Simulation summary

| Crystal | Space group | Case | experiment | Method | Remark | Volume [Å^3/atom] |
|---|---|---|---|---|---|---|
| NiSe | P4/nmm | - | NiSe (P63/mmc): volume 15.55 Å³/atom (diffraction) | rev-vdW-DF2 | - | 17 |
| Sr2HfTiO6 | I4/m | -0.5% biaxial strain in the (001) plane | - | DFT (PBEsol) | - | 13 |
| Hf₄CN₃ | C2/m | C2/m ordering, 42% unlike pairs | - | PET-OMAD-S (machine-learned potential) | - | 12 |
| zinc oxide | F4̄3m | - | ZnO (P63mc): volume 11.80 Å³/atom (diffraction) | DFT (PBEsol) | - | 12 |
| LiPd₂Si | Fm3̄m | - | - | DFT (r2SCAN) | - | 13 |
| zabuyelite (lithium carbonate) | C2/c | biaxial ε∥ = -0.75%, (100) plane | unstrained Li2CO3 (C2/c): volume 9.74 Å³/atom (diffraction) | PBE+D4 | - | 10 |
| Ta₂Nb₃N₅ | P6̄m2 | biaxial ε∥ = -2.25%, (0001) plane | - | DFT (r2SCAN) | - | 10 |
| NiTi | P2₁/m | biaxial ε∥ = -3%, (010) plane | unstrained NiTi (P21/m): volume 13.73 Å³/atom (diffraction) | DFT (r2SCAN) | - | 13 |
| MoW2N3 | I4/mmm | - | - | CHGNet 0.3.0 (machine-learned potential) | - | 11 |
| 4H-Ge | P63/mmc | started as P63/mmc | Ge (Fd-3m): volume 22.63 Å³/atom (diffraction) | DFT-LDA | - | 22 |
| GeSnN₂ | R3̄m | under an applied pressure of 5 GPa | - | DFT (PBE) | - | 13 |
| wurtzite copper(I) chloride | P6₃mc | biaxial ε∥ = +1.5%, (0001) plane | unstrained CuCl (P63mc): volume 21.25 Å³/atom (diffraction) | DFT (PBE) | - | 20 |
| CsTaS₃ | P6₃mc | biaxial ε∥ = +2%, (0001) plane | - | DFT (r2SCAN) | - | 30 |
| Ru | Im-3m | - | Ru (P63/mmc): volume 13.55 Å³/atom (diffraction) | DFT-LDA | - | 13 |
| HfNiPb | F-43m | - | - | DFT (PBEsol) | - | 19 |
| AgI | Fm-3m | - | AgI (P6mm): volume 34.45 Å³/atom (diffraction) | DFT (PBEsol) | - | 27 |
| fcc platinum | - | - | volume 15.08 Å³/atom (diffraction) | DFT (PBEsol) | - | 15 |
| rock-salt germanium telluride | - | - | volume 27.16 Å³/atom (diffraction) | DFT (PBEsol) | - | 27 |
| HfVO₄ | Pmc2₁ | - | - | SevenNet-0 (machine-learned potential) | - | 19 |
| YPt₂Ga₂ | I4/mmm | - | - | PET-OMAD-S (machine-learned potential) | - | 18 |
| NaLiFeF₅ | P1̄ | - | - | PBE+U | - | 13 |
| Ge₂V₂Te₅ | P3̄m1 | - | - | DFT-LDA | - | 24 |
| Mg2Cd | Fm-3m | - | - | DFT (r2SCAN) | - | 25 |
| iron(II) oxide | P4₂/mmc | - | FeO (R-3m): volume 10.07 Å³/atom (8 K, diffraction) | CHGNet 0.3.0 (machine-learned potential) | not the ground state | 13 |
| CoNiSi₄ | R3̄m | biaxial ε∥ = -0.5%, (101̄0) plane | - | DFT (PBEsol) | - | 13 |
| Al₂Cu | P3̄m1 | biaxial ε∥ = -1%, (0001) plane | unstrained Al2Cu (I4/mcm): volume 14.96 Å³/atom (diffraction) | PET-OMat-S (machine-learned potential) | - | 14 |
| hexagonal Mg₂Ni | - | under an applied pressure of 5 GPa | Mg2Ni (P6222) at ambient pressure: volume 17.17 Å³/atom (diffraction) | SevenNet-0 (machine-learned potential) | - | 16 |
| PbZrSe₃ | P6₃/mmc | - | - | DFT (r2SCAN) | - | 28 |
| Ca3SnI8 | P3m1 | - | - | DFT-LDA | - | 38 |
| Zn₃CTe | Pmmm | - | - | DFT-LDA | - | 17 |
| WMo₃Si₈ | C2/m | biaxial ε∥ = -1.6%, (001) plane | - | DFT (PBEsol) | - | 13 |
| Ge₂Sb₂S₅ | Cm | - | - | rev-vdW-DF2 | - | 24 |